Computed values

formula & space group & system & theory & remark & result & experiment \\
\hline
LaYAl2O6 & Imm2, #44 & - & PBE0@PBE & - & calculated electronic band gap 6.80 eV & - \\
SrFePt & Imma, #74 & uniaxially strained by +1.2% along [100] & PET-OMat-S (machine-learned potential) & - & energy relative to the unstrained structure 1.010 meV per atom; uniaxial normal stress (compression negative) 1.294 GPa & - \\
ScInAlN3 & C2/m, #12 & - & PET-OMat-S (machine-learned potential) & - & V/N 11.2 Å³ per atom & - \\
Y3Ag2HgMg3 & Amm2, #38 & - & PET-OMAD-S (machine-learned potential) & - & ΔEf -0.19 eV atom⁻¹ & - \\
trizinc diantimonide (Zn3Sb2) & Pn-3m, #224 & under 4.5 GPa pressure & SevenNet-0 (machine-learned potential) & - & V/N 24.0 Å³ per atom & - \\
KLaSiS4 & P2_1/m, #11 & +2.4% biaxial (001) strain at constant perpendicular cell length & PBEsol & - & electron band mass 1.46 m0 & - \\
hcp copper & P6_3/mmc, #194 & - & PBEsol & - & lowest ω_opt(Γ) (< 0 if imaginary) 107.3 cm-1 & - \\
Ti3VSi2Ge2 & Pmmm, #47 & - & PET-OMAD-S (machine-learned potential) & - & V/N 14.5 Å³ per atom & - \\
lithium indium oxide (LiInO2) & P4/mmm, #123 & under 10 GPa pressure & rev-vdW-DF2 & - & lowest ω_opt(Γ) (< 0 if imaginary) -394.1 cm-1 & - \\
wurtzite AlP & P63mc & +2% biaxial strain in the (0001) plane & revPBE+D3(BJ) & - & calculated direct gap Eg,dir 2.143 eV & unstrained AlP (F-43m): smallest direct gap = 3.62 eV (experimental value from Madelung's handbook) \\
LaScTa2O8 & Cm, #8 & +2% [100] uniaxial strain, lateral dimensions fixed & PBEsol & - & electron band mass 1.53 m0 & - \\
SiWO5 & Pmmm & at 8 GPa & LDA & - & calculated electronic band gap 0.00 eV & - \\
MgCNi3 & Pm-3m & at 12 GPa & PBE & - & unit-cell parameter a 3.743 angstrom; calculated density 6.724 g/cc; avg. NN distance rNN 2.027 angstrom; shortest center-to-vertex distance in the Ni coordination polyhedron 1.872 angstrom; maximum first-shell bond length around nickel 1.872 angstrom; ΔV/V0 -5.866 % & MgCNi3 (Pm-3m) at ambient pressure: a = 3.811 Å (295 K, time-of-flight neutron powder diffraction) \\
Cr3FeO6 & R3, #146 & - & PBE & - & unit-cell parameter a 4.964 angstrom; length of lattice vector c 13.86 angstrom; calculated density 5.183 g/cc; avg. NN distance rNN 1.954 angstrom; shortest center-to-vertex distance in the Fe coordination polyhedron 1.962 angstrom; maximum first-shell bond length around iron 2.162 angstrom & - \\
distrontium ruthenate (Sr2RuO4) & Fmmm, #69 & - & r2SCAN & - & V/N 13.6 Å³ per atom & Sr2RuO4 (I4/mmm): volume = 13.60 Å³/atom (diffraction) \\
PbFBr & P4/nmm & - & HSE06@PBE & - & calculated electronic band gap 3.43 eV & - \\
WMoSe2Te2 & P3m1 & - & LDA & - & calculated electronic band gap 0.58 eV & - \\
Cd6GaBi & R-3m, #166 & - & PET-OMat-S (machine-learned potential) & without LO-TO splitting & maximum zone-center phonon frequency (no LO-TO splitting) 110 cm-1 & - \\
tetragonal potassium hexachlorostannate & - & +3% [001] uniaxial strain, lateral dimensions fixed & PBE & - & energy relative to the unstrained structure 0.922 meV per atom; uniaxial normal stress (compression negative) 0.470 GPa & - \\
TaV2MoO6 & R3 & - & PBE & - & V/N 10.6 Å³ per atom & - \\
PtCuSn2 & P-3m1, #164 & - & LDA & - & density of states within about 0.2 eV of the Fermi energy 0.368 states/eV per atom; average Fermi velocity 9.103 10⁵ m/s & - \\
TaPtSe4 & P2/m, #10 & - & rVV10 & - & V/N 23.5 Å³ per atom & - \\
BiInS2Te & Imm2, #44 & under 4 GPa pressure & r2SCAN+D4 & - & V/N 26.9 Å³ per atom & - \\
Ba6AgIn & P-6m2, #187 & - & PBEsol & doubtful & density of states within about 0.2 eV of the Fermi energy 1.440 states/eV per atom & - \\
ScBN2 & R3m, #160 & - & PET-OMat-S (machine-learned potential) & - & ΔEf -0.67 eV atom⁻¹ & - \\
Mg4CuO5 & I4/mmm, #139 & - & LDA & - & density of states within about 0.2 eV of the Fermi energy 0.289 states/eV per atom & - \\
BaSnN2C2S2Cl2 & Pm, #6 & -0.8% isotropic strain within the (001) plane & PBEsol & - & V/N 21.2 Å³ per atom & - \\
Zr2CSi & R-3m, #166 & - & PET-OMAD-S (machine-learned potential) & - & V/N 15.8 Å³ per atom & - \\
Cu3Rh & R-3m & - & PBE & - & calculated electronic band gap 0.00 eV & - \\
MgIn2SiO6 & P-6m2, #187 & - & MACE-MPA-0+D3(BJ) (machine-learned potential) & - & ΔEf -2.15 eV atom⁻¹ & - \\
HfZr5N6 & Cm, #8 & - & PET-MAD-S 1.6 (machine-learned potential) & - & GH 168.2 GPa; Young's modulus (Voigt–Reuss–Hill average) 408.8 GPa & - \\
Hf3Zr2CN4 & Immm, #71 & - & PBEsol & - & unit-cell parameter a 3.209 angstrom; lattice parameter b 4.536 angstrom; length of lattice vector c 16.07 angstrom; calculated density 11.16 g/cc; avg. NN distance rNN 2.259 angstrom; shortest center-to-vertex distance in the Zr coordination polyhedron 2.268 angstrom & - \\